First-principles data

1. Sc₃₅Al₁₂N₂₅ [C2/m]: DFT-r2SCAN volume 13.8 Å³/atom
2. CdNiIn6V8O32 [P2/m]: r2SCAN+U volume 13.2 Å³/atom
3. BaNiPdGe₂ [I-4m2]: revTPSS volume 20.6 Å³/atom
4. MnCo₂Ga₃ [P-3m1]: DFT-r2SCAN volume 12.5 Å³/atom
5. Pt17Ge9 [Amm2]: DFT-r2SCAN volume 15.9 Å³/atom
6. SrSc₃O₅ [Cmcm]: DFT-r2SCAN volume 12.3 Å³/atom
7. NbSn₂ [Fddd]: DFT-r2SCAN volume 22.5 Å³/atom [experimental value: volume 22.19 Å³/atom (diffraction)]
8. SrAlTaO5 [C2/c]: DFT-r2SCAN volume 13.3 Å³/atom
9. TaSiAs [Pnma]: DFT-r2SCAN volume 16.1 Å³/atom [experimental value: TaSiAs (P4/nmm): volume 16.03 Å³/atom (diffraction)]
10. SnSe2 [Pnma]: DFT-r2SCAN volume 27.3 Å³/atom [experimental value: SnSe2 (P-3m1): volume 25.74 Å³/atom (diffraction)]
11. Ag₃₂OsO₂(N₂SO₂)₇N₂ [P1]: r2SCANh volume 15.2 Å³/atom
12. CuVO₃ [Pnma]: DFT-r2SCAN volume 12.6 Å³/atom
13. Ti₃GeO₈ [P4₁22]: DFT-r2SCAN volume 11.2 Å³/atom
14. Ac₃Te₂Se₂ [I2₁3]: r2SCAN+rVV10 volume 32.2 Å³/atom
15. LiAlP2S6 [C2]: r2SCAN+rVV10 volume 19.6 Å³/atom
16. Ba₂MnO₃ [Pnma]: r2SCAN+U volume 17.7 Å³/atom [experimental value: Ba2MnO3 (Cc): volume 17.88 Å³/atom (diffraction)]